Computed values

crystal & symmetry & system & measured & method & remark & result \\
\hline
wurtzite SiGe & P63mc & - & - & GFN1-xTB (tight binding) & - & VRH shear modulus G 38.12 GPa; E$_{VRH}$ 97.92 GPa; ΔE (vs. Pmma phase) 31.35 meV atom⁻¹; Poisson's ratio (Voigt–Reuss–Hill average) 0.284; Vickers hardness (empirical model) 5.757 GPa \\
orthorhombic Au$_2$Cu$_2$TeSe & Amm2 & - & - & PBE & doubtful & unit cell dimension a 6.817 Å; lattice parameter c 8.818 Å \\
trigonal PbSi$_{11}$ & P3m1 & - & - & GFN1-xTB (tight binding) & - & average volume per atom 23 Å³ per atom \\
wurtzite AlN & P63mc & -0.8% biaxial strain in the (10-10) plane & unstrained AlN (wurtzite, P63mc): a = 3.112, c = 4.981 Å, density 3.3 g/cm³ (298 K) & LDA & - & lattice parameter c 4.894 Å; density 3.392 g/cm³; mean NN distance 1.865 Å; minimum distance from Al to its nearest neighbors 1.865 Å; maximum first-shell Al–neighbour separation r$_{max}$ 1.876 Å; strain perpendicular to the (10$\bar{1}$0) plane 0.517 % \\
Zr2AlN & P63/mmc & +2.4% biaxial strain in the (0001) plane & - & PET-MAD-S 1.6 (machine-learned potential) & - & average volume per atom 17 Å³ per atom \\
TaNbSb2 & Imm2 & -1.6% biaxial strain in the (100) plane & - & PBEsol & - & maximum first-shell Nb–neighbour separation r$_{max}$ 2.777 Å; strain perpendicular to the (100) plane 1.968 % \\
rhombohedral Sc$_4$Te$_2$Se & R$\bar{3}$m & (0001) biaxial strain, ε = -1% & - & LDA & - & density of states N(E) averaged over approximately E$_F$ ± 0.2 eV 0.994 states/eV per atom \\
tetragonal Sr$_2$AsVO$_6$ & P4/mmm & - & - & MACE-MPA-0 (machine-learned potential) & - & softest optical mode frequency at q = 0 (negative if unstable) -68.48 cm^-1 \\
monoclinic ordered Zr$_{0.25}$Ti$_{0.75}$O$_2$ & P2 & +1.6% axial strain in the [001] direction & - & GFN1-xTB (tight binding) & doubtful & CBM effective mass 4.14 m_e \\
hexagonal PbSi$_4$C$_7$ & P$\bar{6}$ & - & - & GFN1-xTB (tight binding) & without LO-TO splitting & highest Γ-point phonon frequency 1089 cm^-1 \\
KLiH2Te2 & Pm & +1.6% uniaxial strain along [001] & - & PBE & - & unit cell dimension a 4.797 Å; cell length b 5.197 Å; lattice parameter c 7.286 Å; density 2.875 g/cm³; mean NN distance 2.031 Å; minimum distance from Li to its nearest neighbors 2.344 Å \\
WMoTe4 & P21/m & +2.4% biaxial strain in the (001) plane, other dimensions held & - & rVV10 & - & mean NN distance 2.798 Å; minimum distance from Te to its nearest neighbors 2.747 Å; maximum first-shell Te–neighbour separation r$_{max}$ 2.938 Å \\
Mg2Cd2SSeTe2 & Pmm2, #25 & (001) biaxial strain, ε = -0.5% & - & r2SCAN & doubtful & harmonic mean of the directional hole effective masses 0.371 m_e \\
orthorhombic Sn$_8$CuAu & C222 & - & - & PBE & doubtful: it includes the strain energy of another functional's geometry & enthalpy of formation 0.0 eV atom⁻¹ \\
Na2MnGeS4 & I-42m & -3.6% biaxial strain in the (110) plane & - & PBEsol & - & unit cell dimension a 7.107 Å; lattice parameter c 5.988 Å; density 3.321 g/cm³; mean NN distance 2.426 Å; minimum distance from S to its nearest neighbors 2.226 Å; maximum first-shell S–neighbour separation r$_{max}$ 2.399 Å \\
monoclinic iron(III) tantalate & P2$_1$/c & uniaxial ε_[100] = +2.4%, ε$_⊥$ = 0 & unstrained FeTaO4 (P42/mnm): ordered moment 2.96 μB (for Fe, 77 K) & PBE & - & maximum local spin moment 3.858 μB; strain energy E$_s$ 4.783 meV atom⁻¹; applied uniaxial stress (σ > 0 for tension) 5.905 GPa \\
tetragonal IrLaGe & I4$_1$md & - & - & SevenNet-l3i5 (machine-learned potential) & - & VRH shear modulus G 19.02 GPa; E$_{VRH}$ 53.79 GPa; elastic stiffness constant C$_{11}$ 126.5 GPa; elastic stiffness constant C$_{12}$ 82.66 GPa; elastic stiffness constant C$_{13}$ 93.10 GPa; elastic stiffness constant C$_{33}$ 158.6 GPa \\
Li2NbBiSe6 & R-3 & - & - & PBEsol & - & unit cell dimension a 6.330 Å; lattice parameter c 19.21 Å; density 5.902 g/cm³; mean NN distance 2.597 Å; minimum distance from Nb to its nearest neighbors 2.559 Å; maximum first-shell Nb–neighbour separation r$_{max}$ 2.559 Å \\
hafnium diselenide & - & 2D form & - & HSE06 & - & CBM depth below vacuum 4.8 eV \\
FeNiGe2 & Pmc21 & -2.25% biaxial strain in the (001) plane & - & PET-OMat-S (machine-learned potential) & - & strain energy E$_s$ 7.344 meV atom⁻¹; ⟨σ$_∥$⟩ (tension positive) -4.099 GPa \\
KGaF4 & I4/mcm & - & - & PBE & - & CBM effective mass 0.74 m_e \\
tetragonal Y$_2$PN & P4/mmm & - & - & PBE & - & unit cell dimension a 3.766 Å; lattice parameter c 5.359 Å; density 4.867 g/cm³; mean NN distance 2.663 Å \\
VReS4 & P-3m1 & +1% biaxial strain in the (0001) plane & - & PBE+D3(BJ) & - & density of states N(E) averaged over approximately E$_F$ ± 0.4 eV 0.684 states/eV per atom; electron spin polarization in an energy window around E$_F$ -7.61 %; maximum local spin moment 0.582 μB; strain energy E$_s$ 1.574 meV atom⁻¹; ⟨σ$_∥$⟩ (tension positive) 1.556 GPa \\
defect chalcopyrite CdGa2Se4 & I-4 & -0.75% biaxial strain in the (110) plane & unstrained CdGa2Se4 (I-4): volume 25.28 Å³/atom (diffraction) & PET-OMat-S (machine-learned potential) & - & average volume per atom 27 Å³ per atom \\